DFT results

Mo4ZrHf in F-43m, No. 216 / GGA-PBE / electronic density of states near the Fermi level (within about 0.2 eV): 0.544 states/eV per atom
Ti4TeS3 in P-6m2, No. 187 / GGA-PBE / average volume per atom: 16.4 A^3/atom
MnFePtCo5 in Pmmm, +1% uniaxial strain along [010] / GGA-PBE / average volume per atom: 12.0 A^3/atom
ZrVSe3Te, sheet / GGA-PBEsol / average distance from each atom to its closest neighbor: 2.567 angstrom / geometric thickness (center to center of the outermost atoms): 3.534 angstrom / lattice parameter a: 3.534 angstrom / unit-cell edge length b: 6.198 angstrom / mean bond length between the V site and its 6 nearest neighbours: 2.554 angstrom
WZ GaAs / Tersoff (force field) / arithmetic mean of the Voigt and Reuss shear moduli: 39.20 GPa / E_VRH: 99.86 GPa / stiffness matrix element C11: 126.8 GPa / stiffness matrix element C12: 46.43 GPa / stiffness matrix element C13: 47.39 GPa / stiffness matrix element C33: 125.8 GPa; vs experimental value: GaAs (F-43m): shear modulus 46.6 GPa, Young's modulus 118 GPa
In3As2Sb in I-4m2 / GGA-PBE (remark: without LO-TO splitting) / top zone-centre optical mode: 196 cm^-1
NiPt2Co in Cmmm, No. 65 / PET-OMat-S (machine-learned potential) (remark: without LO-TO splitting) / top zone-centre optical mode: 244 cm^-1
NbScB2 in Pmc2_1, No. 26 / GGA-PBEsol / electronic density of states near the Fermi level (within about 0.4 eV): 0.527 states/eV per atom
TiHfN2 in Pmmn, No. 59, at 1.5 gigapascals / GGA-PBE / DOS(EF): 0.298 states/eV per atom
GaCoF5 in Cmcm, No. 63 / r²SCAN / net spin moment: 0.00 μ_B/atom
HfPtS4 in C2/m, on the lattice of HfZrS4 / PBE+D3(BJ) / average distance from each atom to its closest neighbor: 2.455 angstrom / mean bond length between the Pt site and its 6 nearest neighbours: 2.434 angstrom
Hg2Cd4SeS5 in P3m1, No. 156, ε_biax = +1.5% in the (11-20) plane / PET-OMAD-S+D3(BJ) (machine-learned potential) / average volume per atom: 25.0 A^3/atom
Cd3Hf in I4/mmm, No. 139, in the HfAl3 lattice / r²SCAN / electronic density of states near the Fermi level (within about 0.2 eV): 0.570 states/eV per atom
IrS2 in P6_3/mmc, No. 194 / PBE+D3(BJ) / bulk modulus B: 67 GPa
PdTeSe in P3m1, No. 156, ε_biax = +3% in the (0001) plane / PBE+D2 / calculated band gap: 0.00 eV
Zr4CaO8 in R-3m, No. 166 / GGA-PBEsol / ΔHf: -3.15 eV atom⁻¹